Simulation summary

DFT (PBEsol) gives trigonal LiYS2 in P3m1 (remark: without LO-TO splitting) a highest optical phonon frequency at Γ of 399 1/cm. HSE06 hybrid DFT gives tetragonal Ag2CuIn in I4/mmm a calculated Eg of 0.00 eV. evGW0@PBEsol predicts that low cristobalite (SiO2) ((001) plane strained biaxially by -0.5%) has a calculated direct band gap of 9.045 eV. Experiment gives unstrained SiO2 (P42/mnm) an optical gap of 8.75 eV (single crystal, 290 K, optical absorption threshold). DFT-LDA predicts that Sn2Ge2S3Se in Cm has a volume per atom of 21.9 A^3/atom. HSE06 hybrid DFT gives monoclinic RbBr2 in C2/m a volume per atom of 42.9 A^3/atom. HSE06 hybrid DFT gives Cu2HgPbS4 in I-42m (at 3 GPa) a volume per atom of 21.3 A^3/atom. DFT-LDA gives monoclinic CuCd2InSe4 in Cm ((010) plane strained biaxially by +2%) a calculated Eg of 0.00 eV. As measured, unstrained CuCd2InSe4 (alloy, F-43m) has a band gap of 1.05 eV. DFT (PBEsol) predicts that monoclinic ordered Ba0.5Sr0.5MoO4 in Pm (+1.6% (100) biaxial strain, out-of-plane dimension fixed) has a calculated direct band gap of 3.928 eV. In the lab, Ba0.5Sr0.5MoO4 (alloy, I41/a) shows a band gap of 4.71 eV (nanostructure, UV-visible absorption). DFT (PBEsol) predicts that Zr2N in Pnnm has a density of states within about 0.2 eV of the Fermi energy of 0.520 states/eV per atom, an intraband plasma frequency ωp (isotropic average) of 4.009 eV and a direction-averaged resistivity scaling figure of merit (ρ0λ) of 14.13 10⁻¹⁶ Ω m². vdW-DF2 predicts that cubic Y3GaN in Pm-3m has a volume per atom of 22.5 A^3/atom. r²SCAN+D3(BJ)+SOC gives orthorhombic Ti3Mo3Al2 in Pmm2 a formation energy from the elements of -0.26 eV/atom. r2SCAN meta-GGA predicts that trigonal WMo2O8 in P-3m1 ((0001) plane strained biaxially by +3%) has a density of states within about 0.4 eV of the Fermi energy of 0.307 states/eV per atom. PET-OMat-S (machine-learned potential) gives orthorhombic NbB4 in Immm (remark: without LO-TO splitting) a highest optical phonon frequency at Γ of 779 1/cm. DFT (PBEsol) gives tetragonal ScW2Al4 in I4/mmm a lowest zone-centre optic mode frequency (negative when imaginary) of 122.1 1/cm, an ab-plane electron-phonon resistivity at 300 K of 16.61 micro-ohm cm, a phonon contribution to the c-axis resistivity at 300 K of 30.87 micro-ohm cm, a total EPC strength λ of 0.256 and an electronic mean free path at T = 300 K of 8.491 nm. r2SCAN meta-GGA gives NiAs-type NbS a volume per atom of 15.6 A^3/atom. Measurements on NbS (P63/mmc) find a volume of 15.42 Å³/atom (diffraction). r2SCAN meta-GGA gives hexagonal KGdPo2 in P6_3/mmc a volume per atom of 39.0 A^3/atom. DFT (PBEsol) gives Cd8S6SeTe in R3m (-1% uniaxial strain along [0001]) a strain-induced change in total energy of 0.529 meV/atom and an applied uniaxial stress (σ > 0 for tension) of -0.647 GPa. MACE-MPA-0 (machine-learned potential) gives monoclinic RbAgSeTe2 in C2/c a lowest zone-centre optic mode frequency (negative when imaginary) of 18.41 1/cm. HSE06 hybrid DFT predicts that Ca5NbO6 in C2/m (+1.2% uniaxial strain along [100]) has a volume per atom of 13.2 A^3/atom. AM05 gives tetragonal AgBiOTe in P4/nmm (+2.25% shear, axes [001] and [110]) a strain-induced change in total energy of 1.084 meV/atom and a shear component of the stress tensor of 0.754 GPa. DFT (PBEsol) gives orthorhombic Ca4PdPtAu2P4 in Imm2 a shear modulus (VRH average) of 41.14 GPa, a Young's modulus (Voigt–Reuss–Hill average) of 106.5 GPa, a max. Γ phonon freq. (computed cell) of 366.6 1/cm, an energy relative to the composition-weighted average of Ca2PdAuP2 and Ca2PtAuP2 in their P-6m2 forms of -1.306 meV/atom, a Voigt-Reuss-Hill Poisson ratio ν_VRH of 0.294 and a longitudinal wave velocity of the polycrystalline aggregate of 4.555 km/s. DFT (PBEsol) predicts that YSeO3F in P21/m (-1.5% uniaxial strain along [100]) (remark: without LO-TO splitting) has a highest optical phonon frequency at Γ of 839 1/cm. PBEsol+D3 gives monoclinic Mg6TeS5 in Pm (remark: doubtful: it includes the strain energy of another functional's geometry) an energy relative to the composition-weighted average of MgS and MgTe in their R3m forms of 29.28 meV/atom. GW (G0W0@r²SCAN) predicts that cubic TaRuAs in F-43m has a calculated direct band gap of 1.528 eV.